Simulation summary

- AgCd2GaS4(100) surface [Pmn21]: r2SCAN+rVV10 specific surface energy 0.56 J/m²
- Y2HgO4 [P-3m1]: r2SCAN calculated density 6.62 g/cm3, E_hull (compound itself excluded from the hull) -18 meV/atom, cohesion energy 5.77 eV/atom
- Zn2TiON2 [Cmc21], temperature: 300, mass of: Ti, mass: 65.4: Boltzmann equation in the hybrid HSE06, with Ti's mass set to 65.4 average lattice thermal conductivity at 300 K from the Boltzmann transport equation (HSE06, mass of one element changed) 30.78 W m-1 K-1, largest principal value of the HSE06 BTE lattice thermal conductivity tensor at 300 K after mass substitution on one element 37.32 W m-1 K-1, phonon thermal conductivity κph in the lowest-κ direction at 300 K, from the Boltzmann equation with the HSE06 hybrid functional and a modified mass for one element 22.91 W m-1 K-1, κph along the most conductive direction divided by κph along the least conductive at 300 K (Peierls–Boltzmann equation, HSE06, one element's mass artificially changed) 1.63, average κL without isotope scattering at 300 K (HSE06 BTE, one element's mass modified) 32.66 W m-1 K-1, average fractional linewidth Γ/ω at T = 300 K from the HSE06 phonon BTE with a fictitious mass for one atomic species 0.95 %
- NiS3O9 [Cc]: r2SCAN+U volume per atom 13.9 Å3/atom
- LiSbTeO6 [P-31c]: Boltzmann equation in r2SCAN average phonon broadening relative to mode frequency at 300 K from the BTE with the r2SCAN functional 11.60 %
- K3AsSe4 [Pnma]: HSE06 formation enthalpy -0.92 eV/atom
- rhombohedral BiAlO3: r2SCAN0 magnetization M 0.00 μB/atom
- NbTe3 [P21/m]: r2SCAN+rVV10 magnetization M 0.00 μB/atom
- MgZnTeS [P3m1]: r2SCAN κL along a at 300 K (BTE, r2SCAN) 17.64 W m-1 K-1, κ_lat,b (300 K, BTE, r2SCAN) 17.64 W m-1 K-1, c-axis κ_lat at 300 K from first-principles Boltzmann transport (r²SCAN) 10.24 W m-1 K-1, Λ at κ_cum/κL = 0.5 (r2SCAN phonon BTE, 300 K) 102.0 nm, r2SCAN-BTE orientationally averaged lattice thermal conductivity at 300 K in the isotopically pure limit 15.96 W m-1 K-1, fractional four-phonon contribution to the inverse lifetime of heat-carrying phonons at 300 K from Boltzmann transport theory at the r2SCAN level 15.1 %
- Nd5O4(TeO3)2Cl3 [C2/m]: r2SCAN+rVV10 (remark: 4f moments left out) magnetization M 0.00 μB/atom
- RbNb4O5F [P4/mmm]: r2SCAN volume per atom 13.4 Å3/atom
- RbLaS4 [P4/nbm]: Boltzmann equation in r2SCAN fractional contribution of intermode tunnelling to κph at T = 300 K from the phonon Boltzmann equation in r2SCAN 6.04 %, r2SCAN Boltzmann-transport lattice thermal conductivity anisotropy (highest/lowest direction) at 300 K 2.11, lattice contribution to the thermal conductivity along the least conducting axis at 300 K, calculated by solving the BTE with the r²SCAN functional 1.21 W m-1 K-1, average phonon broadening relative to mode frequency at 300 K from the BTE with the r2SCAN functional 2.30 %, direction-averaged lattice contribution to the thermal conductivity at 300 K from Boltzmann transport theory at the r2SCAN level 2.10 W m-1 K-1
- Sr2MgWO6 [I4/m]: MPB, on r2SCAN with the gap of HSE06 smallest centre-to-centre separation of a waveguide pair at λ = 532 nm 887 nm
- Ca2ScSbO6 [P21/c], temperature: 300: PBEsol κ_lat,c (300 K, BTE, PBEsol) 6.20 W m-1 K-1
- GaZr3N2 [P63/mmc]: r2SCAN formation enthalpy -1.48 eV/atom
- Cs3TaO4 [Pnma]: HSE06 volume per atom 25.7 Å3/atom
- hexagonal antiperovskite Ba3SbN, temperature: 300, mass of: Sb, mass: 209.0: Boltzmann equation in r2SCAN+rVV10, with Sb's mass set to 209 average lattice thermal conductivity at 300 K (BTE, r2SCAN) with the atomic mass of one element changed 1.38 W m-1 K-1, maximum directional κL at 300 K from the r2SCAN phonon Boltzmann transport equation with one element's mass modified 2.55 W m-1 K-1, κ_lat along the lowest-conductivity axis (T = 300 K, BTE, r²SCAN, mass of one atomic species changed) 0.80 W m-1 K-1, r2SCAN-BTE phonon thermal conductivity anisotropy factor (highest/lowest direction) at 300 K after changing the atomic mass of one element 3.19, mean phonon thermal conductivity of the isotopically pure crystal at 300 K from the Boltzmann transport equation in r2SCAN, with the mass of one element altered 1.38 W m-1 K-1, mean phonon Γ/ω at 300 K (r2SCAN BTE, atomic mass of one species altered) 4.35 %
- SrIn2Bi2(10-10) surface [P63/mmc]: r2SCAN+rVV10 specific surface energy 0.56 J/m²
- HoPtGe [Pnma]: PBEsol logarithmically averaged phonon energy ħω_log 11.1 meV, λL (clean limit) 60 nm, clean-limit coherence length 697 nm, electron–phonon coupling constant times mean square phonon energy 80 meV²
- C14 YMg2 [P63/mmc]: r2SCAN volume per atom 26.1 Å3/atom [measured: volume 25.65 Å³/atom (diffraction)]
- Ba3RhZn2 [Cmcm]: r2SCAN magnetization M 0.00 μB/atom
- Re4As5S4 [F-43m]: r2SCAN bulk modulus B0 103 GPa
- Hf3TaN2 [Cmcm]: r2SCAN hyperbolic bandwidth 0.00 eV, C*ab 6, L* 70.7, CIELAB a* 4, CIELAB b* -5, minimum plasma energy over polarizations 3.28 eV
- Zr5Te6 [P-3m1]: PBEsol magnetization M 0.00 μB/atom